Calculated properties

With HSE06+BSE, we obtain for tetrafluorosilane (SiF4) (I-43m, No. 217) (at a pressure of 6 GPa) a binding energy of the lowest Q = 0 exciton of 2.799 eV, a photon energy of the first optically allowed exciton resonance of 8.963 eV and a refractive index at 589 nm including excitonic effects of 1.427.

With HSE06+BSE, we obtain for Li2GaAlO4 (I-4, No. 82) a binding energy of the lowest Q = 0 exciton of 0.781 eV, a photon energy of the first optically allowed exciton resonance of 5.308 eV and a refractive index at 589 nm including excitonic effects of 1.764.

With HSE06+BSE, we obtain for sodium fluoride (NaF) (P6_3/mmc, No. 194) a binding energy of the lowest Q = 0 exciton of 2.125 eV, a photon energy of the first optically allowed exciton resonance of 5.542 eV and a refractive index at 589 nm including excitonic effects of 1.378. Experiment gives NaF (Fm-3m) an exciton binding energy of 800 meV, or 0.8 eV (Frenkel exciton) and a refractive index of 1.326 (single crystal, average index).

Calculations on quartz-type germania ([1-100] axis strained by +1.6%, remaining dimensions unchanged) with HSE06+BSE yield a binding energy of the lowest Q = 0 exciton of 0.794 eV and a refractive index at 589 nm including excitonic effects of 1.838. In experiments on unstrained GeO2 (quartz, P3121), the refractive index is 1.735.

Calculations on Na2TeO4 (I-42m) with HSE06+BSE yield a binding energy of the lowest Q = 0 exciton of 2.943 eV and a photon energy of the first optically allowed exciton resonance of 2.956 eV.

Calculations on K2MgC2O6 (R-3m) with HSE06+BSE yield a binding energy of the lowest Q = 0 exciton of 2.591 eV and a refractive index at 589 nm including excitonic effects of 1.663.

With HSE06+BSE, we obtain for Tl2ZrF6 (P-3m1, No. 164) (at a pressure of 2.5 GPa) a binding energy of the lowest Q = 0 exciton of 0.784 eV, a photon energy of the first optically allowed exciton resonance of 5.367 eV and a refractive index at 589 nm including excitonic effects of 1.962.

With HSE06+BSE, we obtain for magnesia (MgO) (Fm-3m, No. 225) a binding energy of the lowest Q = 0 exciton of 0.615 eV, a photon energy of the first optically allowed exciton resonance of 5.979 eV and a refractive index at 589 nm including excitonic effects of 1.774. Experiment gives it an exciton binding energy of 145 meV (rocksalt) and a refractive index of 1.74 (at 589 nm).

With HSE06+BSE, we obtain for anatase TiO2 (I41/amd) (+2% biaxial strain in the (100) plane) a binding energy of the lowest Q = 0 exciton of 0.345 eV, a photon energy of the first optically allowed exciton resonance of 3.587 eV and a refractive index at 589 nm including excitonic effects of 2.561. In experiments on TiO2 (I41/amd), the exciton binding is 0.18 eV (for the direct exciton, relative to the direct gap, at 20 K, by photoemission and ellipsometry, on an n-doped single crystal). In experiments on unstrained TiO2 (anatase, I41/amd), the refractive index is 2.52.

Calculations on CsBrF2 (R-3m, No. 166) with G0W0+BSE yield a binding energy of the lowest Q = 0 exciton of 3.432 eV, a photon energy of the first optically allowed exciton resonance of 5.568 eV and a refractive index at 589 nm including excitonic effects of 1.619.

With HSE06+BSE, we obtain for TaGaF6 (Fm-3m, No. 225) a binding energy of the lowest Q = 0 exciton of 1.996 eV and a refractive index at 589 nm including excitonic effects of 1.624.

With HSE06+BSE, we obtain for CaSb2HfO6 (R3) a binding energy of the lowest Q = 0 exciton of 0.525 eV, a photon energy of the first optically allowed exciton resonance of 4.078 eV and a refractive index at 589 nm including excitonic effects of 2.241.

Calculations on Sr2TeBr2 (R-3m, No. 166) (+2.25% [0001] uniaxial strain) with HSE06+BSE yield a binding energy of the lowest Q = 0 exciton of 0.466 eV, a photon energy of the first optically allowed exciton resonance of 3.465 eV and a refractive index at 589 nm including excitonic effects of 2.197.

With HSE06+BSE, we obtain for M-type lutetium tantalate (C2/c, No. 15) (remark: doubtful) a binding energy of the lowest Q = 0 exciton of 0.809 eV, a photon energy of the first optically allowed exciton resonance of 5.379 eV and a refractive index at 589 nm including excitonic effects of 2.182.

With HSE06+BSE, we obtain for reidite (zirconium orthosilicate) (at a pressure of 10 GPa) a binding energy of the lowest Q = 0 exciton of 0.779 eV, a photon energy of the first optically allowed exciton resonance of 5.402 eV and a refractive index at 589 nm including excitonic effects of 2.111. In the lab, ZrSiO4 (zircon, I41/amd) at ambient pressure shows a refractive index of 1.95 (average value).

With HSE06+BSE, we obtain for BaHBrCl (Pm, No. 6) (-1% equibiaxial strain in (001)) a binding energy of the lowest Q = 0 exciton of 0.776 eV and a refractive index at 589 nm including excitonic effects of 1.946.

Calculations on rock-salt quicklime with HSE06+BSE yield a binding energy of the lowest Q = 0 exciton of 0.488 eV, a photon energy of the first optically allowed exciton resonance of 5.198 eV and a refractive index at 589 nm including excitonic effects of 2.037. Experimentally, it has a refractive index of 1.838 (free lime in clinker).

With G0W0+BSE, we obtain for K2HfCl2I4 (C2/m, No. 12) (-1.2% [001] uniaxial strain) a binding energy of the lowest Q = 0 exciton of 0.980 eV, a photon energy of the first optically allowed exciton resonance of 3.553 eV and a refractive index at 589 nm including excitonic effects of 1.982.

Calculations on griceite (lithium fluoride) (+1.6% equibiaxial strain in (110)) with HSE06+BSE yield a binding energy of the lowest Q = 0 exciton of 2.109 eV, a photon energy of the first optically allowed exciton resonance of 9.080 eV and a refractive index at 589 nm including excitonic effects of 1.478. As measured, unstrained LiF (Fm-3m) has an exciton binding of 1.6 eV (an estimate from experimental data aided by calculation) and a refractive index of 1.392 (at 632.8 nm).

With HSE06+BSE, we obtain for Cs2RbKF4 (P2/m, No. 10) (at the lattice parameters of Cs2RbTlF4) a binding energy of the lowest Q = 0 exciton of 1.351 eV, a photon energy of the first optically allowed exciton resonance of 5.938 eV and a refractive index at 589 nm including excitonic effects of 1.565.

Calculations on Ca2TiSnO6 (Fm-3m, No. 225) with HSE06+BSE yield a binding energy of the lowest Q = 0 exciton of 0.800 eV and a refractive index at 589 nm including excitonic effects of 2.195.

With HSE06+BSE, we obtain for GeS2 (P3121) a binding energy of the lowest Q = 0 exciton of 0.368 eV, a photon energy of the first optically allowed exciton resonance of 2.708 eV and a refractive index at 589 nm including excitonic effects of 2.804. Experiment gives GeS2 (amorphous) a refractive index of 2.2 (at 589 nm).

Calculations on InMoO4F (C2/m, No. 12) (at a pressure of 3 GPa) with HSE06+BSE yield a binding energy of the lowest Q = 0 exciton of 1.804 eV, a photon energy of the first optically allowed exciton resonance of 4.088 eV and a refractive index at 589 nm including excitonic effects of 1.910.

Calculations on wolframite-type magnesium tungsten oxide (P2/c, No. 13) (+2% biaxial (001) strain at constant perpendicular cell length) with HSE06+BSE yield a binding energy of the lowest Q = 0 exciton of 1.079 eV, a photon energy of the first optically allowed exciton resonance of 4.047 eV and a refractive index at 589 nm including excitonic effects of 2.174. In the lab, unstrained MgWO4 (P2/c) shows a refractive index of 2.167 (at 1064 nm, greatest principal value, prisms).